First-principles data

Task: estimate the SevenNet-l3i5 (machine-learned potential) result for AuCu3Sn4(10-10) (space group P-3m1) (10.8 Å film).
Answer: surface energy 0.53 J/m2

Task: estimate the MS-B86bl result for the (100) surface of BaIrSnGe (space group P4/nmm) (10.5 Å film) (remark: doubtful: it includes the strain energy of another functional's geometry).
Answer: surface energy 0.62 J/m2

Q: What does DFT (r2SCAN) give for a neutral Al vacancy (site 3 of 3) in InAl3AsSb3 (space group P1) (32-atom cell)?
A: The computed widest DOS gap near the Fermi level E_F is 0.748 eV and the computed occupied-unoccupied gap is 0.000 eV.

Q: What does DFT (PBEsol) give for Pb6S5Te (space group P2/m)?
A: The formation enthalpy is -0.51 eV per atom.

Q: What does r2SCAN+D3(BJ) give for ordered ZrS1.75Se0.25 (space group Cm)?
A: The average volume per atom is 23.1 Å³ per atom.

Task: estimate the DFT (PBEsol) result for the Cl_O defect (next to 3 Co and 1 Cu) in CoCrCu2O4 (space group C2/m) (1 in 16).
Answer: energy of substitution 3.27 eV

Q: What does hybrid DFT (HSE06) give for the (11-20) surface of YLuO3 (space group R3c) (11.4 Å film)?
A: The mean nearest-neighbour (NN) spacing is 2.171 Å, the film thickness t from the outermost nuclear positions is 10.02 Å and the minimum interatomic distance is 2.117 Å.

Task: estimate the hybrid DFT (HSE06) result for CaGaRuSr (space group Pm).
Answer: mean density of states in a window of roughly ±0.4 eV centred on E_F 0.557 states/eV per atom and mixing energy relative to Sr2RuGa and Ca2RuGa in the R3m structure 2.723 meV per atom

Q: What does DFT (LDA) give for Si2V2W(100) (space group P4/mbm) (9.7 Å film)?
A: The computed E_g is 0.00 eV.

Q: What does optB88-vdW give for the Hf_La defect in LaP2Rh2 (space group Cmme) (1 in 6) (remark: doubtful: it includes the strain energy of another functional's geometry)?
A: The energy of substitution is 1.96 eV.

Q: What does HSE12s give for the Pb_Sn defect in strontium tin oxide (space group R-3c) (1 in 8)?
A: The computed widest DOS gap near the Fermi level E_F is 3.326 eV and the computed occupied-unoccupied gap is 3.326 eV.
When undoped SrSnO3 (Pnma) is measured, the band gap is 3.9 eV (powder, 295 K, UV-Vis-NIR reflectance).

Q: What does DFT (r2SCAN) give for Ba2MnSe6Ti (space group P-3m1) (remark: not the ground state)?
A: The net magnetization is 0.29 μB/atom.

Q: What does DFT (r2SCAN) give for AuCu4 (space group C2/m)?
A: The mean density of states in a window of roughly ±0.4 eV centred on E_F is 0.275 states/eV per atom.

Q: What does rMS-RPBEl give for the Bi_V defect in trivanadium tetrasulfide (space group P63/m) (1 in 12)?
A: The mean density of states in a window of roughly ±0.4 eV centred on E_F is 0.467 states/eV per atom.

Task: estimate the hybrid DFT (HSE06) result for C4CoRuSc2 (space group P-4m2).
Answer: computed E_g 0.00 eV

Q: What does DFT (LDA) give for the neutral B_i defect in Al2Mo2Ti (space group P4/mbm) (30-atom cell, from the pure elements) (remark: doubtful: it includes the strain energy of another functional's geometry)?
A: The defect formation energy is -0.19 eV.